Simulation summary

| crystal | space group | system | functional | volume per atom [Å3/atom] | measured |
|---|---|---|---|---|---|
| alpha-quartz SiO2 | P3_121, #152 | +1% [0001] uniaxial strain | PBE | 13 | unstrained SiO2 (P3221): volume = 12.56 Å³/atom (diffraction) |
| ordered Ge1.5Si1.5N4 | R-3m, #166 | - | PBEsol | 9 | - |
| monoclinic HfO2 | - | +1.5% [010] uniaxial strain | PET-OMAD-S (machine-learned potential) | 11 | unstrained HfO2 (P21/c): volume = 11.53 Å³/atom (diffraction) |
| Ti | P6/mmm, #191 | under 4 GPa | rev-vdW-DF2 | 16 | Ti (P63/mmc) at ambient pressure: volume = 17.66 Å³/atom (diffraction) |
| ordered Ga1.5Al0.5O3 | R-3, #148 | - | GFN1-xTB (tight binding) | 10 | - |
| SnGaCo | I4mm, #107 | - | PBEsol | 17 | - |
| FeLiS2 | C2/m, #12 | (001) in-plane biaxial strain of +3% | PET-OMat-S (machine-learned potential) | 15 | - |
| CaWO4 | I41/a | - | r2SCAN | 13 | volume = 13.02 Å³/atom (298 K, diffraction) |
| ordered Sc0.25In0.25Al0.5N | I-4, #82 | (001) in-plane biaxial strain of -1% | PBE | 13 | - |
| In2SeS | R3m | - | PET-OMAD-S+D3(BJ) (machine-learned potential) | 26 | - |
| Al2YBN4 | Cm, #8 | under 6 GPa | PBEsol | 9 | - |
| Ge2Bi2SeTe4 | Cm, #8 | (001) in-plane biaxial strain of +2% | PBEsol | 31 | - |
| BiCdS2Cl | Pnma, #62 | (100) in-plane biaxial strain of -1% | PET-OMat-S (machine-learned potential) | 25 | unstrained BiCdS2Cl (Pnma): volume = 23.76 Å³/atom (293 K, diffraction) |
| ReMoS2Se2 | Cm, #8 | (100) in-plane biaxial strain of +2% | PBE+D3(BJ) | 19 | - |
| wurtzite GaAs | - | - | PET-MAD-S 1.6 (machine-learned potential) | 23 | GaAs (F-43m): volume = 22.59 Å³/atom (diffraction) |
| Cu3Ag3Sn2 | P4mm | - | PET-OMat-S (machine-learned potential) | 17 | - |
| Hg4SeTe2S | Pm | Pm order with 46% unlike pairs | PBE+D3 | 31 | - |
| CoPtFe6 | P4/mmm, #123 | (110) in-plane biaxial strain of -3% | PBEsol | 12 | - |
| MoGeSi | I4mm, #107 | - | PBE | 14 | - |
| VWHfC3 | P3m1, #156 | - | PBE | 11 | - |
| ordered Na0.5Li0.5NbO3 | R3, #146 | (11-20) in-plane biaxial strain of -2% | PET-OMat-S (machine-learned potential) | 12 | - |
| Al8Mn4La | I4/mmm, #139 | (001) in-plane biaxial strain of -2.25% | MACE-MPA-0 (machine-learned potential) | 15 | - |
| Cu2Ni4PtCo | P3m1, #156 | - | CHGNet 0.3.0 (machine-learned potential) | 12 | - |
| Tb3Gd2Pt3 | P63/mcm | - | PBE+U | 25 | - |
| ordered Hf0.25Zr0.75O2 | Amm2, #38 | (010) in-plane biaxial strain of -0.5% | PBEsol | 11 | - |
| Co5IrTa2 | Amm2, #38 | - | LDA | 12 | - |
| ordered Zr0.5Ti4.5Ge3 | Amm2, #38 | under 9 GPa | r2SCAN | 15 | - |
| CdAgAuPd | R-3m, #166 | under 5 GPa | PBE | 17 | - |
| AlNbTiC | P-6m2, #187 | (0001) in-plane biaxial strain of -0.8% | PET-OMAD-S (machine-learned potential) | 14 | - |
| Nb2MgLi2O7 | I4/mmm, #139 | - | PBE | 12 | - |
| Ta2TiVC4 | Pmmm | -1.6% biaxial strain in the (010) plane | PET-OMat-S (machine-learned potential) | 10 | - |
| Si5C3Ge2 | I-4m2 | -3% biaxial strain in the (001) plane | PBEsol | 13 | - |